Computed values

Within r2SCAN+D3(BJ), S2Se2SnZr [Cm] (remark: doubtful: the gap is so narrow that the bands may be crossed or inverted) is found to have a calculated energy band gap of 0.07 eV.

Experiment gives bulk Ga2SeTe2 (defect zincblende with ordered vacancy planes, F-43m) a band gap of 1.22 eV (optical transmission and reflectance). the Ga2SeTe2(010) surface [Cc] (10.5 Å thick) was studied in HISS, where its calculated energy band gap equals 1.66 eV.

A (0001) slab of CoNi2 (t_film ≈ 12 Å, surface ∥ parent {111}_cubic) was studied in DFT (r2SCAN), where its calculated energy band gap equals 0.00 eV.

In2PSb [Cm] was studied in vdW-DF3-opt1, where its calculated energy band gap equals 0.00 eV.